Simulation summary

SCAN gives Cu2ZnSiS4 (Pmn21) a formation energy of -0.67 eV per atom.

BEEF-vdW predicts that C15 GdFe2 (#227) has a formation energy of -0.07 eV per atom. Experiment gives it a formation enthalpy of -34.79 kJ/mol (298 K, solution calorimetry in molten Al).

RPBE predicts that rock-salt ThN has a formation energy of -1.39 eV per atom. Experiment gives it a formation enthalpy of -391.2 kJ/mol (298.15 K, National Bureau of Standards selected value).

r2SCAN gives chalcopyrite AgInSe2 (#122) a formation energy of -0.54 eV per atom. Measurements on AgInSe2 (I-42d) find a formation enthalpy of -241.8 kJ/mol.

revTPSS gives Hf2Au (#139) a formation energy of -0.43 eV per atom.

PBEsol predicts that FeSb2O4 (P42/mbc) has a formation energy of -1.19 eV per atom.

r²SCAN, corrected for spin-orbit coupling gives Pb2NbO2(SeO3)2Cl (#4) a formation energy of -1.52 eV per atom.

rVV10 gives rutile FeF2 (P42/mnm) a formation energy of -2.06 eV per atom. As measured, FeF2 (P42/mnm) has a formation enthalpy of -705.8 kJ/mol (rutile type, 298 K).

LDA predicts that H3PO4 (P21/c) has a formation energy of -1.84 eV per atom. In the lab, it shows a formation enthalpy of -1284.4 kJ/mol, or -1.664 eV/atom (298 K).

rev-vdW-DF2 predicts that Co2VGa (Fm-3m) has a formation energy of -0.30 eV per atom. Experimentally, Co2VGa (Fm-3m) has a formation enthalpy of -113.6 kJ/mol (powder, 298 K, high-temperature direct synthesis calorimetry).

HSE06 predicts that orthorhombic Ba2SiO4 (Pnma) has a formation energy of -3.09 eV per atom. Experiment gives it a formation enthalpy of -549.03 kcal/mol (298 K).

OFR2 gives Fe2P-type Pt2Ge (P-62m) a formation energy of -0.34 eV per atom.

r²SCAN0 predicts that CoSb2O6 (P42/mnm) has a formation energy of -1.69 eV per atom.

B3LYP predicts that YMnO3 (P63cm) has a formation energy of -3.08 eV per atom.

r²SCANh gives Nb2SnC MAX phase a formation energy of -0.52 eV per atom.

vdW-DF2 gives zircon-type YCrO4 a formation energy of -3.00 eV per atom.